First-principles data

Sn3Ge5 (#156) by PW91 => density of electronic states g(E) within roughly 0.2 eV on either side of the Fermi level 0.122 states/eV per atom
Ti5SnAs6 (#12) by SevenNet-0 (machine-learned potential) => wavenumber of the lowest-lying optical phonon at the Brillouin zone centre (negative if imaginary) 21.71 cm-1
W2S3Te (#187), ordered, space group P3m1, 15% unlike pairs by PBE+D3(BJ) => formation energy -0.7 eV/atom
KCuO (#139) by r²SCAN => cell volume per atom 20 Å^3/atom [measured: volume = 19.82 Å³/atom (diffraction)]